| Formula | Symmetry | System | Theory | Remark | Result | measured |
|---|---|---|---|---|---|---|
| Al4N3P | R3m | - | GGA-PBEsol | - | DOS near EF (about ±0.2 eV) 0.132 states/eV per atom; Voigt–Reuss–Hill shear modulus 68.18 GPa; Hill-averaged Young's modulus 177.0 GPa; C11 247.8 GPa; C12 71.77 GPa; C13 87.64 GPa | - |
| CoPt₃ | Pm3̄m, No. 221 | +0.5% [001] uniaxial strain | GGA-PBEsol | - | mL (most magnetic element) 0.055 μB; E_strained − E_unstrained 0.251 meV per atom; applied uniaxial stress (σ > 0 for tension) 1.138 GPa | - |
| CrFe₂Ni₉ | P4/mmm, No. 123 | - | GGA-PBEsol | - | C44 153.8 GPa; Poisson's ratio (Voigt–Reuss–Hill average) 0.286; aggregate compressional wave velocity VP 6.479 km/s; polycrystalline transverse sound velocity 3.546 km/s; Debye characteristic temperature from elastic data 535.5 K | - |
| MgNaRbTe₂ | I4̄m2, No. 119 | - | AM05 | - | bulk elastic modulus 15 GPa | - |
| Fe13CoIr2 | P4/mmm | - | vdW-DF2 | - | DOS near EF (about ±0.4 eV) 1.046 states/eV per atom; spin polarization around the Fermi energy 1.08 %; largest single-site spin moment (m_max) 2.346 μB | - |
| Au₄Ga₃Sb₃ | P3m1, No. 156 | - | PET-OMAD-S (machine-learned potential) | without LO-TO splitting | highest phonon wavenumber at q = 0 (without LO–TO splitting) 165 cm⁻¹ | - |
| Al₂B₂GaP₅ | R3m, No. 160 | - | PET-MAD-S 1.6 (machine-learned potential) | - | V/N 16.8 Å^3/atom | - |
| Si3C2Sn | P3m1 | -0.75% biaxial strain in the (0001) plane | LDA | - | DOS near EF (about ±0.4 eV) 0.143 states/eV per atom | - |
| Br₂ClHTl₄ | P2/m, No. 10 | - | r2SCAN-L | doubtful | hole effective mass (harmonic mean over directions) 0.612 m0 | - |
| Ni₂S₃Se₅W₂ | P3m1, No. 156 | - | rev-vdW-DF2 | - | calculated band-gap energy 0.00 eV | - |
| tantalum dioxide | P3̄m1, No. 164 | - | rVV10 | - | calculated band-gap energy 0.00 eV | TaO2 (P42/mnm): band gap = 0.3 eV (film, spectroscopic ellipsometry) |
| Fe₂NiPt | P4/mmm, No. 123 | - | PBEsol+DMFT | - | maximum dynamically screened moment of a d shell in the paramagnetic state 2.325 μB; maximum instantaneous local moment of a d shell 2.646 μB | - |
| orthorhombic Al₆Mn | - | -1.5% [001] uniaxial strain | PET-OMAD-S (machine-learned potential) | - | E_strained − E_unstrained 1.387 meV per atom; applied uniaxial stress (σ > 0 for tension) -2.081 GPa | - |
| O₆SnV₂ | P3̄1m, No. 162 | alternating spin-up and spin-down (0001) planes | LAK | - | net magnetization 0.00 Bohr magnetons per atom | - |
| Ga₂MgSSe₃ | P1, No. 1 | -1% [001] uniaxial strain | PET-OMAD-S (machine-learned potential) | - | E_strained − E_unstrained 0.387 meV per atom; applied uniaxial stress (σ > 0 for tension) -0.511 GPa | - |
| Cu₃Ga₈Ir | Pm3̄m, No. 221 | - | r2SCAN+SOC | doubtful | DOS near EF (about ±0.4 eV) 0.374 states/eV per atom | - |
| Co₃IrNi₂ | P2/m, No. 10 | - | r²SCAN | - | calculated band-gap energy 0.00 eV | - |
| Cd₂HgTe₃ | P3m1, No. 156 | - | GGA-PBEsol | - | V/N 34.4 Å^3/atom | - |
| S₈Sn₂TaZr | P2/m, No. 10 | (100) in-plane biaxial strain of -1.2% | SCAN+rVV10 | - | V/N 22.3 Å^3/atom | - |
| H₃LiO₂ | C2/m, No. 12 | (001) in-plane biaxial strain of +1.5% | HSE06+D3 | - | electron effective mass m* 0.56 m0 | - |
| AuPdTi | I4mm, No. 107 | -3% [110] uniaxial strain | r²SCAN | - | lattice parameter a 3.307 Å; cell length c 8.666 Å; crystal density 12.31 g cm⁻³; nearest-neighbor distance averaged over all atoms 2.673 Å; shortest center-to-vertex distance in the Pd coordination polyhedron 2.648 Å; maximum distance from Pd to its first-shell neighbors 3.025 Å | - |
| hexalithium uranate | R3̄m, No. 166 | uniaxially strained by +3% along [11̄00], zero transverse strain | r²SCAN | - | lowest q = 0 optical phonon frequency ν_opt (minus sign if imaginary) 72.25 cm⁻¹; mean electronic dielectric constant ε∞ 3.023; long-wavelength refractive index n∞ averaged over polarisation directions 1.739 | - |
| C₄H₁₀N₂O₂ | Pnma, No. 62 | (100) in-plane biaxial strain of +0.8% | HSE06+D3 | - | calculated minimum direct band gap 6.153 eV; hole effective mass (harmonic mean over directions) 3.425 m0; E_strained − E_unstrained 0.081 meV per atom; mean in-plane stress σ∥ (positive = tensile) 0.383 GPa | - |
| Mo₄NbV | P2₁/m, No. 11 | - | r²SCAN | - | shortest center-to-vertex distance in the Nb coordination polyhedron 2.733 Å; maximum distance from Nb to its first-shell neighbors 3.186 Å | - |